DFT results

hybrid DFT (HSE06) gives the SnSr2(001) surface in Pnma (10.0 Å thick film) a theoretical band gap Eg of 0.5 eV. r²SCANh gives Sr2In3GaO8 in R-3m a theoretical band gap Eg of 3.1 eV. hybrid DFT (HSE06) gives the Pd2LuSi(100) surface in Pnma (3.6 Å thick film) a theoretical band gap Eg of 0.0 eV. vdW-DF2 gives NiRb2Cl5 in I4mm (remark: doubtful: the k-points may have missed a band edge, or a crossing of bands) a theoretical band gap Eg of 0.6 eV. HSE03 gives the Sn2Au4La3(010) surface in C2/m (4.7 Å thick film) a theoretical band gap Eg of 0.0 eV. HSE06+D3 gives ordered WS1.5Se0.5 in Pc a theoretical band gap Eg of 1.7 eV. hybrid DFT (HSE06) gives In5NP2Sb2 in R3m a theoretical band gap Eg of 0.0 eV. hybrid DFT (HSE06) predicts that Sc2Rh6B in Fm-3m has a theoretical band gap Eg of 0.0 eV. Measurements on YbPtGe (Pnma) find a band gap of 0 eV (a metal, no gap). DFT (PBEsol) gives YbPtGe in Pnma a theoretical band gap Eg of 0.0 eV. DFT (r2SCAN) gives a (001)-oriented slab of RhTi (thickness: approx. 8 Å) a theoretical band gap Eg of 0.0 eV. HSEsol predicts that Sn2SeSTe2 in Pm has a theoretical band gap Eg of 0.0 eV. HISS predicts that a (10-11) film of Ta5Nb2Ni6 (about 8 Å thick (on the ordered crystal's own axes)) has a theoretical band gap Eg of 0.0 eV. hybrid DFT (HSE06) gives ytterbium oxysulfide (Yb2O2S) in P-3m1 (remark: doubtful: two programs disagree under PBEsol; 4f levels left out) a theoretical band gap Eg of 4.2 eV. rev-vdW-DF2 predicts that the ZnCo2Sc2(100) surface in Immm (11.8 Å thick film) has a theoretical band gap Eg of 0.0 eV. DFT (r2SCAN) gives a (110)-oriented slab of PdPt8 (film thickness ~12 Å, {100}-oriented with respect to the parent cubic axes, Ir in place of the outermost Pt) a theoretical band gap Eg of 0.0 eV. hybrid DFT (HSE06) gives MnPd4Al5 in P4/mmm a theoretical band gap Eg of 0.0 eV. Measurements on CdSiO3 (P21/c) find a band gap of 5.1 eV (powder, 10 K, synchrotron UV-VUV luminescence excitation edge). hybrid DFT (HSE06) gives cadmium metasilicate (CdSiO3) in R-3 a theoretical band gap Eg of 4.2 eV. HSE12s gives the ordered Ta0.1Nb0.9(110) surface in P4/mmm (9.2 Å thick film) a theoretical band gap Eg of 0.0 eV. ωB97X predicts that Tl2TeCl4IBr in I4 has a theoretical band gap Eg of 6.8 eV. WC gives trilithium arsenide (Li3As) in Immm a theoretical band gap Eg of 1.2 eV. DFT (PBEsol) gives the SnNaF2Br(010) surface in P21/m (8.1 Å thick film) a theoretical band gap Eg of 3.3 eV. r²SCAN+rVV10 predicts that CsCuCdSe2 in Cmme has a theoretical band gap Eg of 2.1 eV. hybrid DFT (HSE06) gives ordered Ga0.4Al0.6P in Cm a theoretical band gap Eg of 2.3 eV. hybrid DFT (HSE06) gives the InMgLiO3(010) surface in Imm2 (6.4 Å thick film) a theoretical band gap Eg of 3.7 eV. DFT (r2SCAN) gives Na3Sr3Sb2Bi in P-62m a theoretical band gap Eg of 1.2 eV. hybrid DFT (HSE06) predicts that the ordered InP0.5As0.5(100) surface in Pca21 (10.9 Å thick film) has a theoretical band gap Eg of 1.1 eV. r²SCAN+D3(BJ) gives the MoHfGe(001) surface in Pnma (16.5 Å thick film) a theoretical band gap Eg of 0.0 eV. DFT (PBEsol) predicts that wolframite indium orthotantalate has a theoretical band gap Eg of 3.6 eV. HSE06+D3 gives LaHBr2 in P63/mmc a theoretical band gap Eg of 5.0 eV. hybrid DFT (HSE06) predicts that CdZn2CuSc3Si2 in Amm2 has a theoretical band gap Eg of 0.0 eV. DFT-LDA gives the AlPt2Mn(110) surface in P4/mmm (12.1 Å thick film) (remark: not the ground state) a theoretical band gap Eg of 0.0 eV. DFT (PBEsol) gives the Sn6Au2Pd(100) surface in C2/m (10.1 Å thick film) a theoretical band gap Eg of 0.0 eV.